DFT results

Zr<sub>3</sub>Os (No. 123)
functional: DFT-r2SCAN
formation enthalpy: -0.3 eV/atom

BaAg<sub>2</sub>GeAs (No. 107)
functional: DFT-PBEsol
resistivity of a square wire of width 8 nm at 300 K: 43.3 micro-ohm cm

Sr(SeCN)<sub>2</sub> (No. 15)
functional: DFT-r2SCAN
high-frequency dielectric constant: 3.58

BaNb<sub>2</sub>O<sub>3</sub>N<sub>2</sub> (No. 12)
functional: r2SCAN+rVV10
net magnetic moment μ: 0.0 μB/atom

AgCuI2 (F-43m)
functional: r2SCAN+D4
formation enthalpy: -0.2 eV/atom

CaGaSnN3 (R3m)
functional: r2SCAN, averaged at 300 K
avg. m<sub>h</sub>*: 0.96 m₀

BaZnSbF (No. 129)
functional: r2SCAN+rVV10
atomic volume: 24 Å^3/atom
lab value: volume = 24.08 Å³/atom (293 K, diffraction)

Ca<sub>2</sub>IrH<sub>5</sub> (No. 107)
functional: r2SCAN with independent particles and r2SCAN's gap, where absorption reaches 1 per μm
optical absorption edge taken at α = 1 μm⁻¹: 1.05 eV

CdGaAlTe<sub>4</sub> (No. 82)
functional: r2SCAN+rVV10
m*<sub>DOS</sub>,e: 0.34 m₀
smallest principal value of the conduction-band effective mass tensor: 0.26 m₀
heaviest principal electron mass: 0.41 m₀
interband spacing to the next-higher band at the electron band edge: 1.02 eV
hole DOS mass: 1.26 m₀
hole effective mass in the lightest direction: 0.59 m₀

MoRh<sub>2</sub>Al<sub>2</sub>Ge<sub>3</sub> (No. 2)
functional: DFT-r2SCAN
net magnetic moment μ: 0.0 μB/atom

LiGe (I41/amd)
functional: DFT-r2SCAN
ρ: 4.17 g/cm^3
energy above the convex hull of competing phases: 114 meV/atom
E<sub>coh</sub> per atom: 2.92 eV/atom
density of states at the Fermi level: 0.26 per eV per atom
lab value: LiGe (I41/a): density = 3.75 g/cm³

CsYO<sub>2</sub> (No. 122)
functional: DFT-r2SCAN
atomic volume: 24 Å^3/atom

K<sub>2</sub>AuScI<sub>6</sub> (No. 123)
functional: r2SCAN+rVV10
formation enthalpy: -1.1 eV/atom

LiSbTe<sub>2</sub> (No. 166), temperature: 600, carriers: holes, doping: 19
functional: derived from strained cells' stresses (r2SCAN+rVV10)
longitudinal speed of sound: 3.5 km/s

Ti<sub>2</sub>WC<sub>2</sub>N (No. 194)
functional: DFT-r2SCAN
formation enthalpy: -1.0 eV/atom

Zn<sub>2</sub>(NH<sub>2</sub>)As (No. 63)
functional: DFT-r2SCAN
atomic volume: 14 Å^3/atom

Ti<sub>3</sub>Fe<sub>4</sub>Ru<sub>2</sub>Si<sub>3</sub> (No. 139)
functional: DFT-r2SCAN
net magnetic moment μ: 0.0 μB/atom

NaOsAlH<sub>6</sub> (No. 149)
functional: r2SCAN, static, by perturbation theory
powder-averaged static SHG coefficient: 4.19 pm/V
largest zero-frequency second-harmonic coefficient d for co-polarized fields: 6.08 pm/V

MgCu2SiTe4 (I-42m)
functional: DFT-HSE06
computed E<sub>g</sub>^dir: 1.64 eV

CsCu<sub>4</sub>S<sub>3</sub> (No. 123)
functional: DFT-r2SCAN
plasma energy ħω_p (r2SCAN): 2.01 eV
ρ(300 K) for 8 nm × 8 nm wire from r2SCAN: 91.1 micro-ohm cm
r2SCAN electron-phonon resistivity at 77 K in the Ziman approximation: 19.58 micro-ohm cm
temperature coefficient of resistivity (TCR) due to electron-phonon scattering at 300 K, calculated with r2SCAN: 0.35 % per K
τ<sub>Drude</sub>(300 K): 12.1 fs
ratio of the largest to the smallest principal resistivity calculated with r2SCAN: 17.30

scandium oxychloride (ScOCl) (No. 59)
functional: the Bethe-Salpeter equation (on r2SCAN's bands)
E<sub>b</sub>^BSE (lowest singlet exciton): 1.045 eV
energy separation from S<sub>1</sub> to the first bright excitonic state: 17 meV
energy of the first non-dark singlet exciton relative to the lowest singlet: 17 meV
total oscillator strength of the lowest bright exciton: 1.99 per nm³
oscillator strength of the first bright exciton along its strongest polarization direction: 6.0 per nm³
exciton singlet–triplet splitting: 126.4 meV

RbAg<sub>3</sub>S<sub>2</sub> (No. 164)
functional: r2SCAN+rVV10
formation enthalpy: -0.5 eV/atom

magnesium zirconate (MgZrO<sub>3</sub>) (No. 161)
functional: r2SCAN+rVV10
formation enthalpy: -3.4 eV/atom

Sr<sub>2</sub>RhH<sub>6</sub> (No. 225)
functional: DFT-r2SCAN
atomic volume: 12 Å^3/atom

Rb<sub>2</sub>ZrTe<sub>2</sub>Se (No. 36), gap: HSE06, wavelength: 589, thickness: 500
functional: r2SCAN+rVV10 with independent particles and HSE06's gap, at long wavelengths
static refractive index in the independent-particle approximation: 2.32
zero-frequency birefringence at the independent-particle level: 0.341

BaMg<sub>2</sub>S<sub>3</sub> (No. 9)
functional: DFT-r2SCAN
high-frequency dielectric constant: 4.20
min. optical phonon freq. (Γ point): 66 1/cm
highest zone-centre phonon wavenumber with the longitudinal-optical (LO) correction: 413 1/cm
average polar-mode frequency ⟨ω⟩: 144 1/cm

ytterbium trialuminide (YbAl<sub>3</sub>) (No. 221)
functional: phonons alone in r2SCAN, at 300 K
electron MFP at 300 K from r²SCAN: 17.6 nm

Ta<sub>3</sub>N<sub>4</sub> (No. 221), wavelength: 633, thickness: 10
functional: DFT-PBEsol
CIELAB b*: -15
C*: 20
total solar absorptance of a smooth, flat surface: 33 %
visible light transmittance of a 10 nm thick film: 43 %
width of the hyperbolic energy window: 0.00 eV

PdAsS (No. 31)
functional: isotropic Eliashberg theory in PBEsol
isotropic Eliashberg T<sub>c</sub>: 1.8 K

Li<sub>4</sub>ZnAl<sub>3</sub> (No. 115)
functional: DFT-r2SCAN
ρ: 2.37 g/cm^3
energy above the convex hull of competing phases: -15 meV/atom
E<sub>coh</sub> per atom: 2.55 eV/atom
density of states at the Fermi level: 0.17 per eV per atom

Zn<sub>3</sub>O<sub>2</sub>(OH)<sub>2</sub> (No. 164)
functional: DFT-r2SCAN
formation enthalpy: -1.2 eV/atom

Pt2BeGa2Si (P-4m2)
functional: DFT-r2SCAN
formation enthalpy: -0.6 eV/atom